DFT results

- Sr4CrTaO8 (space group Cmmm, orthorhombic): PBE+U volume 14 Å³ per atom
- IrCo3Si4 (space group R3), +1% uniaxial strain along [0001]: rVV10 volume 12 Å³ per atom
- Ti2NbVO8 (space group Pmmm, orthorhombic), -2% (100) biaxial strain: DFT-PBEsol volume 10 Å³ per atom
- Mn5SiC2 (space group I4/mcm, tetragonal): DFT-PBE volume 9 Å³ per atom
- Si2As3PO14 (space group P1, triclinic): DFT-PBEsol volume 10 Å³ per atom
- spinel MnCr2S4 (space group Fd-3m, cubic): r2SCAN+rVV10 (remark: not the ground state) volume 18 Å³ per atom [expt.: volume 18.45 Å³/atom (diffraction)]
- Ga5PAs4 (space group R3m, rhombohedral): GFN1-xTB (tight binding) volume 24 Å³ per atom
- bromargyrite (AgBr): DFT-PBEsol volume 23 Å³ per atom [expt.: volume 24.07 Å³/atom (diffraction)]